Computed values

According to N12-SX, Hf2Zr2Al3 (space group No. 191) (+1% isotropic strain within the (0001) plane) has a calculated band gap of 0.0 eV.
According to r2SCAN meta-GGA, MgZr2Pt9 (space group P4/mmm) has a density of states within about 0.4 eV of the Fermi level of 0.518 states/eV per atom.
At the r2SCAN meta-GGA level, SrMgNi2Si2 (space group No. 164) shows a formation energy of -0.5 eV/atom.
At the DFT (PBEsol) level, Hf8W (space group No. 139) shows a volume of 21 Å³/atom.
At the DFT (PBEsol) level, NaMgYI6 (space group No. 149) (remark: without LO-TO splitting) shows a highest zone-center phonon of 217 cm-1.
At the r2SCAN+SOC level, Nb3B2 (space group No. 127) shows a volume of 13 Å³/atom.
According to r2SCAN+D3(BJ), Ga3AlTeSe3 (space group No. 156) (+1.5% biaxial strain parallel to (0001), zero out-of-plane strain) has a calculated band gap of 0.6 eV.
According to r2SCAN meta-GGA, LiScSn2O6 (space group No. 146) has an electron effective mass of 0.42 m_e.
According to DFT (PBEsol), LiCa2AgP2 (space group P-6m2) (remark: doubtful) has a mean electronic relative permittivity of 11.77 and a long-wavelength refractive index (mean over directions) of 3.431.
At the DFT (PBEsol) level, TiFe2CoNi (space group No. 99) shows a volume of 12 Å³/atom.
According to SevenNet-0 (machine-learned potential), Sr2Bi2O7 (space group No. 12) has a volume of 20 Å³/atom.
At the r2SCAN+rVV10 level, V2O (space group No. 164) shows a density of states within about 0.2 eV of the Fermi level of 0.649 states/eV per atom and a mean Fermi velocity of 2.604 10⁵ m/s.
At the HSE06 hybrid DFT level, Ba6Bi3N2 (space group No. 139) (under uniaxial strain of +2% in the [110] direction) (remark: doubtful: it relaxed to a cell whose proportions differ from the given one's by over 8%) shows a volume of 38 Å³/atom.
According to HSE06 hybrid DFT, Ti6In2N (space group No. 164) (under 3 GPa) has a volume of 16 Å³/atom.
At the r2SCAN meta-GGA level, Sc3As2Bi (space group P63/mmc) shows a density of 6.038 g/cm³, a mean distance to the nearest neighbour of 2.778 Å, a lattice constant a of 3.957 Å, a lattice constant c of 20.02 Å and a mean distance from the As site to its 6 nearest neighbours of 2.747 Å.
According to LC-ωPBE, WS2 (space group No. 187) (-0.75% isotropic strain within the (0001) plane) has a calculated smallest direct gap of 6.509 eV. Experiment gives unstrained WS2 (P63/mmc) a smallest direct gap of 1.97 eV (spectroscopic ellipsometry).